- CsPb2BiO6 (C2/m): r²SCAN volume 22.3 Å³/atom
- Li2SrCu2P2 (P63/mmc): HSE06 volume 16.6 Å³/atom
- KSr2Bi6 (Cmcm): r²SCAN volume 34.8 Å³/atom
- AcFe5As3 (P21/m): r²SCAN volume 17.2 Å³/atom
- Ca2Bi4O7I2 (Cm): r2SCAN+rVV10 volume 20.5 Å³/atom
- NaSiBO4 (I-4): r²SCAN volume 10.7 Å³/atom; vs experimental value: NaSiBO4 (P63): volume 10.25 Å³/atom (diffraction)
- RhO(OH) (rhodium(III) oxide hydroxide) (P21/m): r²SCAN volume 9.4 Å³/atom
- SrScCl5 (P-1): r²SCAN volume 28.8 Å³/atom
- NbI3 (niobium(III) iodide) (Pmmn): r2SCAN+D4 volume 37.2 Å³/atom
- ZrFe4P2 (P42/mnm): GGA-PBEsol volume 11.6 Å³/atom
- Ca2YNbO6 (P21/c): r²SCAN volume 13.1 Å³/atom
- K2SnBr6 (R3): r2SCAN+rVV10 volume 37.5 Å³/atom